| crystal | space group | case | functional | result | measured |
|---|---|---|---|---|---|
| Zn8SeTe7 | P3m1 | -3% biaxial strain in the (10-10) plane | HSE06 | calculated smallest valence-to-conduction band gap at the same k-point 1.547 eV; strain energy per atom 15.43 meV atom⁻¹; mean in-plane stress (negative in compression) -2.978 GPa | - |
| In3GaSe4 | Cmcm | on the lattice of In3GaTe4 | r²SCAN | calculated smallest valence-to-conduction band gap at the same k-point 1.200 eV | - |
| Cs₂KSbF₆ | #225 | - | PBE0 | calculated smallest valence-to-conduction band gap at the same k-point 6.210 eV | - |
| CdBe₄S₄Se | #119 | - | HSE06 | calculated smallest valence-to-conduction band gap at the same k-point 3.749 eV; hole effective mass (harmonic mean over directions) 0.502 m0 | - |
| antifluorite magnesium methanide | - | (001) biaxial strain, ε = -1.5% | HSE06 | calculated smallest valence-to-conduction band gap at the same k-point 2.559 eV; strain energy per atom 5.765 meV atom⁻¹; mean in-plane stress (negative in compression) -4.806 GPa | - |
| Co₄P₄SeS₃ | #146 | (101̄0)-plane biaxial strain: +2.4%, cell clamped out of plane | HSE06 | calculated smallest valence-to-conduction band gap at the same k-point 2.192 eV | - |
| chalcopyrite AgGaS2 | I-42d | -4.5% biaxial strain in the (001) plane | optB88-vdW | calculated smallest valence-to-conduction band gap at the same k-point 0.957 eV | unstrained AgGaS2 (I-42d): band gap 2.67 eV |
| ScGaAl₂N₄ | #111 | (001) biaxial strain, ε = +1% | r²SCAN | calculated smallest valence-to-conduction band gap at the same k-point 3.808 eV | - |
| Al2AsSb | I-42d | +2.4% biaxial strain in the (001) plane, other dimensions held | GGA-PBEsol | calculated smallest valence-to-conduction band gap at the same k-point 1.097 eV | - |
| KIrTe2 | P-3m1 | - | HSE06 | calculated smallest valence-to-conduction band gap at the same k-point 1.887 eV | - |
| SrCu₂O₂ | #141 | (001) biaxial strain, ε = +1.5% | B3PW91 | calculated smallest valence-to-conduction band gap at the same k-point 3.652 eV | unstrained SrCu2O2 (I41/amd): band gap 3.34 eV (polycrystal, spectroscopic ellipsometry) |
| aluminum orthoarsenate | #82 | (001) biaxial strain, ε = +2% | DD-r2SCANH | calculated smallest valence-to-conduction band gap at the same k-point 9.394 eV | - |